Computed values

Task: estimate the PBEsol result for Al5Ga3Sb4As4 in Cm.
Answer: mean atomic volume 26.3 A^3/atom

Task: estimate the GW (G0W0@r2SCAN) result for AlSBr in P21/m.
Answer: calculated direct band gap 5.638 eV

Q: What does optB88-vdW give for LiTaTe2 in P63/mmc?
A: The B_0 is 56 GPa.

Q: What does r2SCAN give for cabriite (Pd2CuSn)?
A: The mean atomic volume is 15.5 A^3/atom.

Task: estimate the PBEsol result for ordered Cd0.625Hg0.375S in P3m1.
Answer: formation energy per atom -0.45 eV per atom

Task: estimate the MACE-MPA-0 (machine-learned potential) result for Ag2SnSe2Te in Cmc21 (at 1 GPa).
Answer: mean atomic volume 29.8 A^3/atom

Task: estimate the SevenNet-0+D3(BJ) (machine-learned potential) result for C3H9ClSi in P21/m.
Answer: mean atomic volume 10.3 A^3/atom
Experimentally, it has a volume of 11.72 Å³/atom (157 K, diffraction).

Q: What does r2SCAN+D3(BJ) give for ZrW2O8 in P-3m1 (remark: doubtful: it relaxed to a cell whose proportions differ from the given one's by over 8%)?
A: The mean atomic volume is 15.9 A^3/atom.
In experiments on ZrW2O8 (P213), the volume is 17.44 Å³/atom (diffraction).

Task: estimate the PET-MAD-S 1.6 (machine-learned potential) result for SrPb4Se4S in Immm (-3% biaxial strain in the (100) plane, other dimensions held).
Answer: strain energy per atom 20.63 meV per atom and average of the two in-plane principal stresses (tension taken as positive) -4.067 GPa

Task: estimate the r2SCAN+D3(BJ) result for C26H16 in P-1 (at 0.5 GPa).
Answer: distance from C to its farthest first-shell neighbor 1.455 Å

Task: estimate the HSE06 result for Tl2SbBi in F-43m.
Answer: calculated bandgap energy 0.00 eV

Q: What does MACE-MPA-0 (machine-learned potential) give for BaNi3 in R-3m (remark: without LO-TO splitting)?
A: The top zone-centre optical mode is 229 cm^-1.